| compound | symmetry | system | measured | method | result |
|---|---|---|---|---|---|
| CeAl<sub>2</sub> | Fd-3m | - | a = 8.055 Å (cubic Laves, 298 K, X-ray diffraction) | PBEsol | lattice constant a 7.874 Å |
| W | - | (111) film, ~7 Å thick | - | PBE | lattice constant a 4.501 Å; mean distance to the nearest neighbour 2.605 Å; height between the outermost atoms 5.922 Å |
| RbKSn2O3 | R-3m | under +1% of biaxial strain in the (0001) plane (on the ordered crystal's own axes) | - | PBEsol | lattice constant a 6.156 Å; lattice constant c 14.34 Å |
| SiSn | Pmm2 | As<sub>Sn</sub> (site 3 of 4), 12.5% As-doped | - | PBE | lattice constant a 4.256 Å; lattice constant b 4.287 Å; lattice constant c 11.97 Å; mean distance from the doped site to its 4 nearest neighbours 2.611 Å; change in volume per atom -2.005 % |
| TiCoPtAl | Pmmm | - | - | PBE | lattice constant a 3.371 Å; lattice constant b 4.025 Å; lattice constant c 4.154 Å |
| TiGeSb | P4/nmm | - | a = 3.702, c = 8.214 Å (295 K, diffraction) | PBEsol | lattice constant a 3.674 Å; lattice constant c 8.138 Å; density 7.326 g/cm³; mean distance to the nearest neighbour 2.717 Å; shortest distance between two atoms 2.598 Å |
| LaB<sub>5</sub>C | P4mm | - | - | PBE | lattice constant a 4.165 Å; lattice constant c 3.953 Å; density 4.963 g/cm³; mean distance to the nearest neighbour 1.808 Å; shortest distance between two atoms 1.554 Å |
| PtNiSi2 | Pmn21 | Zn substituting for Ni, 1 in 8 | - | LDA | lattice constant a 3.503 Å; lattice constant b 5.311 Å; lattice constant c 5.753 Å; mean distance from the doped site to its 10 nearest neighbours 2.630 Å; change in volume per atom 1.577 % |
| WMo3S2Se6 | Cm | Bi substituting for Mo (site 1 of 3), 1 in 6 | - | PBE+D3(BJ) | lattice constant a 25.57 Å; lattice constant b 3.349 Å; lattice constant c 5.800 Å; mean distance from the doped site to its 6 nearest neighbours 2.715 Å; change in volume per atom 5.167 % |
| AuCuIn<sub>2</sub> | P-3m1 | - | - | PBEsol | lattice constant a 4.202 Å; lattice constant c 5.214 Å; density 10.21 g/cm³; mean distance to the nearest neighbour 2.653 Å; shortest distance between two atoms 2.607 Å |
| ZnSb<sub>2</sub> | Pa-3 | - | - | LDA | lattice constant a 6.550 Å; density 7.300 g/cm³; mean distance to the nearest neighbour 2.713 Å; shortest distance between two atoms 2.713 Å |
| TiNbCN | P4/mmm | - | - | PBEsol | lattice constant a 3.075 Å; lattice constant c 4.327 Å; density 6.769 g/cm³; mean distance to the nearest neighbour 2.163 Å; shortest distance between two atoms 2.163 Å |
| TiMn<sub>2</sub> | P6<sub>3</sub>/mmc | - | a = 4.81, c = 7.88 Å (MgZn2 type (C14)) | PBEsol | lattice constant a 4.674 Å; lattice constant c 7.715 Å |
| paraelectric SbSI | - | Te<sub>I</sub>, 1 of 8 replaced | - | r2SCAN+D3(BJ) | lattice constant a 8.650 Å; lattice constant b 4.087 Å; lattice constant c 10.16 Å; mean distance from the doped site to its 2 nearest neighbours 2.996 Å; change in volume per atom -0.554 % |
| Mg<sub>2</sub>ClBr<sub>3</sub> | P2/m | - | - | PBE+D3(BJ) | lattice constant a 8.942 Å; lattice constant b 3.768 Å; lattice constant c 9.061 Å; density 3.526 g/cm³; mean distance to the nearest neighbour 2.599 Å; β of the conventional cell 92.64 ° |
| SnSiO<sub>4</sub> | P2<sub>1</sub> | Ga<sub>Sn</sub>, 1 of 4 replaced | - | r²SCAN | lattice constant a 5.247 Å; lattice constant b 4.590 Å; lattice constant c 7.475 Å; mean distance from the doped site to its 5 nearest neighbours 2.086 Å; change in volume per atom 3.005 % |
| zinc-blende GaAs | F-43m | - | a = 5.653 Å (300 K) | PBEsol | lattice constant a 5.690 Å |
| CoNi2Si6 | I4/mmm | - | - | PBE | lattice constant a 3.824 Å; lattice constant c 16.14 Å; density 4.853 g/cm³; mean distance to the nearest neighbour 2.324 Å; shortest distance between two atoms 2.320 Å |
| InGaSb<sub>2</sub> | P3m1 | - | - | PBEsol | lattice constant a 4.452 Å; lattice constant c 7.353 Å; density 5.633 g/cm³; mean distance to the nearest neighbour 2.697 Å; mean distance from In to its 4 nearest neighbours 2.788 Å |
| FeTeS | Pmn2<sub>1</sub> | - | - | PBE | lattice constant a 3.664 Å; lattice constant b 4.857 Å; lattice constant c 5.858 Å |
| Sb<sub>2</sub>Se<sub>3</sub> | Pnma | - | a = 11.788, b = 3.979, c = 11.635 Å (300 K, powder XRD, on the paper's own axes), density = 5.81 g/cm³ (orthorhombic) | PBE+D3(BJ) | lattice constant a 11.68 Å; lattice constant b 3.992 Å; lattice constant c 11.32 Å; density 6.043 g/cm³; mean distance to the nearest neighbour 2.691 Å; mean spacing of the layers 5.840 Å |
| SnGeBi<sub>4</sub>Se<sub>8</sub> | - | sheet | - | r²SCAN | lattice constant a 4.105 Å; lattice constant b 7.109 Å; height between the outermost atoms 10.97 Å |
| LuZr | Cm | - | - | PBEsol | lattice constant a 11.93 Å; lattice constant b 3.294 Å; lattice constant c 11.48 Å; density 8.981 g/cm³; mean distance to the nearest neighbour 3.155 Å; β of the conventional cell 119.2 ° |
| ZrMn<sub>4</sub>Al<sub>8</sub> | I4/mmm | Ga<sub>Al</sub> (14-fold site), 6.25% Ga-doped | - | r²SCAN | lattice constant a 8.634 Å; lattice constant c 4.844 Å; mean distance from the doped site to its 14 nearest neighbours 2.827 Å; change in volume per atom -0.023 % |